compound & space group & system & functional & remark & result & experimental value \\
\hline
Ba2NbZrO6 & P4/mmm & - & PBE & - & electronic density of states at the Fermi level N(E$_{F}$) 0.222 states/eV per atom & - \\
WMoSe$_{4}$ & P$\bar{6}$m2 & under biaxial strain of +3% in the (0001) plane & GW (G0W0 from PBE) & doubtful & calculated band gap 0.90 eV & Mo0.5W0.5Se2 (monolayer, P63/mmc): optical gap 1.65 eV (monolayer, 12 K, photoluminescence) \\
CoAg2Cu2 & R3m & - & r2SCAN & - & total magnetic moment per atom 0.39 μB per atom & - \\
Pb$_{2}$ZrFeO$_{6}$ & Fm$\bar{3}$m & - & PET-OMat-S (machine-learned potential) & without LO-TO splitting & top zone-centre optical mode 680 cm⁻¹ & - \\
TaAl & R$\bar{3}$m & - & MACE-MPA-0 (machine-learned potential) & - & V/N 17.2 Å3/atom & - \\
Gd$_{6}$Os$_{7}$Al$_{16}$ & Fm$\bar{3}$m & - & PBE+U & - & V/N 17.7 Å3/atom & - \\
Fe2CrO4 & C2/c & on the lattice of Mn2CrO4 & r2SCAN & - & total magnetic moment per atom 0.44 μB per atom & unstrained Fe2CrO4 (spinel, Fd-3m): saturation moment per atom 0.343 μB \\
WMo$_{3}$Se$_{8}$ & Imm2 & under biaxial strain of +1.6% in the (010) plane & GFN1-xTB (tight binding) & doubtful & m$_{h}$* (harmonic average over directions) 1.629 mₑ & - \\
L11 PtCu & - & under biaxial strain of -1% in the (0001) plane & PBEsol & - & N(E) within ~0.2 eV of E$_{F}$ 0.423 states/eV per atom; avg. Fermi velocity v$_{F}$ 7.489 10⁵ m/s & - \\
ZrGeO4 & Cmmm & - & LDA (VWN) & - & m$_{h}$* (harmonic average over directions) 1.675 mₑ & - \\
Sc$_{2}$GaAlN$_{4}$ & Imm2 & - & r2SCAN & - & calculated band gap 1.17 eV & - \\
ZrWO5 & Pm & +1% biaxial strain in the (001) plane & r2SCAN & doubtful & average electron effective mass 0.76 mₑ & - \\
SnVS$_{4}$ & - & 2D sheet & r²SCAN+rVV10 & - & N(E) within ~0.2 eV of E$_{F}$ 0.310 states/eV per atom; spin polarization ratio near the Fermi energy 84.60 %; largest on-site spin moment 1.115 μ_B & - \\
delta3-MoN & - & +1% [0001] uniaxial strain & MACE-MPA-0 (machine-learned potential) & doubtful & V/N 10.0 Å3/atom & unstrained MoN (P63mc): volume 10.01 Å³/atom (diffraction) \\
IrPtSi$_{2}$ & Pmc2$_{1}$ & - & PBEsol & - & first-shell Si bond distance (max.) 2.808 Å & - \\
CdSnMgO3 & P4mm & - & CHGNet 0.3.0+D3(BJ) (machine-learned potential) & - & V/N 13.8 Å3/atom & - \\
Ru$_{2}$N & R$\bar{3}$m & - & PBE & - & N(E) within ~0.2 eV of E$_{F}$ 1.085 states/eV per atom; avg. Fermi velocity v$_{F}$ 4.293 10⁵ m/s & - \\
Co$_{10}$B$_{4}$CTe & I422 & under biaxial strain of -2% in the (001) plane & MACE-MPA-0 (machine-learned potential) & - & E(ε) − E(0) 8.503 meV atom⁻¹; average in-plane normal stress (+ tensile, − compressive) -7.433 GPa & - \\
fcc Pt & - & - & PBEsol & - & incompressibility 291 GPa & bulk modulus 278 GPa (compressibility) \\
YAg$_{2}$Al$_{3}$ & P6/mmm & - & PET-OMat-S (machine-learned potential) & without LO-TO splitting & top zone-centre optical mode 319 cm⁻¹ & - \\
ZnTiWO$_{6}$ & Cm & +2% [100] uniaxial strain & PET-OMat-S+D3(BJ) (machine-learned potential) & - & V/N 12.1 Å3/atom & - \\
Au & Fm-3m & - & PBE & - & incompressibility 140 GPa & bulk modulus 169 GPa (298 K) \\
KSnP & P6$_{3}$mc & - & LDA+SOC & - & m$_{h}$* (harmonic average over directions) 0.373 mₑ & - \\
CSi$_{7}$ & R3m & - & LDA & - & V/N 17.4 Å3/atom & - \\